{"compound": "ordered Zr0.5Ti0.5N", "space_group": "P4/mmm, no. 123", "system": "(110) facet, film 8.9 angstroms in thickness", "method": "PBEsol", "N(E) within ~0.2 eV of EF [states/eV per atom]": 0.482}
{"compound": "A-type Gd2O3", "system": "(0001) facet, film 11.9 angstroms in thickness", "method": "PET-OMat-S (machine-learned potential)", "surface energy γ [J/m²]": 0.70}
{"compound": "Cd4Mg2S3Se3", "space_group": "P-3m1, no. 164", "system": "silver at the cadmium position (next to 3 S and 3 Se), x_Ag = 25%", "method": "PBE+D4", "remark": "doubtful", "N(E) within ~0.4 eV of EF [states/eV per atom]": 0.307}
{"compound": "ordered Sc0.5In0.5N", "space_group": "R-3m, no. 166", "method": "PBEsol", "remark": "without LO-TO splitting", "highest Γ-point phonon frequency [cm^-1]": 580}
{"compound": "WSeTe", "system": "neutral selenium vacancy defect in a sheet, 36-atom supercell, referenced to the pure elements", "method": "r²SCAN", "remark": "doubtful: it includes the strain energy of another functional's geometry", "formation energy E_f [eV]": 2.83}
{"compound": "Si3C2", "space_group": "R-3m", "method": "GFN1-xTB (tight binding)", "N(E) within ~0.4 eV of EF [states/eV per atom]": 0.165}
{"compound": "ordered W0.5Mo0.5SeTe", "space_group": "P-6m2, no. 187", "method": "vdW-DF-cx", "theoretical largest energy gap near the Fermi level [eV]": 0.676, "theoretical energy gap between occupied and unoccupied states [eV]": 0.676}
{"compound": "CuGa2SiN4", "space_group": "P-6m2, no. 187", "system": "antimony at the silicon position, 1 of 4 replaced", "method": "LDA", "N(E) within ~0.4 eV of EF [states/eV per atom]": 0.104}
{"compound": "Cd2ZnTe3 (cadmium zinc telluride)", "space_group": "I-4m2, no. 119", "method": "PBE+D3(BJ)", "remark": "doubtful: it includes the strain energy of another functional's geometry", "formation enthalpy [eV per atom]": -0.26}
{"compound": "alpha-LiIO3", "system": "neutral oxygen vacancy defect, 30 atoms/cell", "method": "r²SCAN", "theoretical largest energy gap near the Fermi level [eV]": 2.416, "theoretical energy gap between occupied and unoccupied states [eV]": 2.416, "observed": "undoped LiIO3 (P63): band gap 4.37 eV (room-temperature experimental gap)"}
{"compound": "Co", "space_group": "Fm-3m", "system": "(111) surface, 8.1 Å film", "method": "PBE", "average nearest-neighbour interatomic distance [Å]": 2.436, "film thickness (nucleus to nucleus) [Å]": 6.022, "minimum distance between any two atoms [Å]": 2.436}
{"compound": "MgP2Mo2O10", "space_group": "P1, no. 1", "system": "neutral phosphorus vacancy defect (site 1 of 2), 30 atoms/cell", "method": "PBE", "mean outward NN displacement Δr around the defect [Å]": 0.295, "maximum atomic displacement in the host lattice [Å]": 0.518}
{"compound": "ordered InTe0.5Se0.5", "space_group": "R3m, no. 160", "system": "2D slab, N = 2 layers", "method": "PBE+D3(BJ)", "remark": "doubtful", "E_vac − E_VBM [eV]": 5.07}
{"compound": "intermetallic Fe3Ni2", "system": "slab cut parallel to the (001) plane, film thickness ca. 13 Å, Miller indices {100} in the underlying tetragonal lattice, Co substitution at the outermost Ni positions", "method": "PBEsol", "net spin moment [μB per atom]": 2.00}
{"compound": "Si2N2O", "space_group": "Cmc21", "system": "(110) surface, 14.2 Å film", "method": "PET-OMat-S+D3(BJ) (machine-learned potential)", "surface energy γ [J/m²]": 2.12}
{"compound": "ordered In0.5Ga0.5S0.5Se0.5", "space_group": "P-6m2, no. 187", "system": "neutral selenium vacancy defect, 32-atom supercell, referenced to the pure elements", "method": "LDA", "remark": "doubtful: it includes the strain energy of another functional's geometry", "formation energy E_f [eV]": 1.89}
{"compound": "ordered W0.5Mo0.5Al5", "space_group": "P312, no. 149", "system": "neutral tungsten-on-aluminum antisite defect (site 2 of 5), 36 atoms/cell", "method": "PBE", "N(E) within ~0.4 eV of EF [states/eV per atom]": 0.292}
{"compound": "BeTeO4", "space_group": "I-4", "system": "neutral Te vacancy, 30-atom cell", "method": "PBEsol+D3(BJ)", "remark": "doubtful", "theoretical largest energy gap near the Fermi level [eV]": 1.135}
{"compound": "NaBiSSe", "space_group": "R3m", "system": "neutral Bi-on-Se antisite, 28-atom cell", "method": "PBEsol", "mean outward NN displacement Δr around the defect [Å]": 0.121, "maximum atomic displacement in the host lattice [Å]": 0.279}
{"compound": "MoVS2Te2", "space_group": "P3m1", "system": "neutral V vacancy, 24-atom cell", "method": "HSE06", "net spin magnetisation per cell [μB]": 1.203, "maximum spin magnetic moment on a single atom [μB]": 0.838}
{"compound": "6H-CdI2", "space_group": "P-3m1, no. 164", "system": "2D slab, 1 monolayer", "method": "r²SCAN+D3(BJ)", "conduction band minimum below the vacuum level [eV]": 3.72}
{"compound": "MgCd5S3Se3", "space_group": "Pm, no. 6", "system": "neutral sulfur vacancy defect (site 3 of 3), 24 atoms/cell", "method": "PBEsol", "mean outward NN displacement Δr around the defect [Å]": -0.230, "maximum atomic displacement in the host lattice [Å]": 0.684}
{"compound": "shandite-type Rh3Pb2Se2", "system": "manganese at the lead position (6-fold site), 1 of 8 replaced", "method": "LDA", "remark": "doubtful: it includes the strain energy of another functional's geometry", "substitution energy E_sub [eV]": 1.68}
{"compound": "Ga3N2As", "space_group": "P3m1, no. 156", "system": "oxygen at the nitrogen position (site 1 of 2), 1 of 8 replaced", "method": "r²SCAN", "N(E) within ~0.4 eV of EF [states/eV per atom]": 0.138}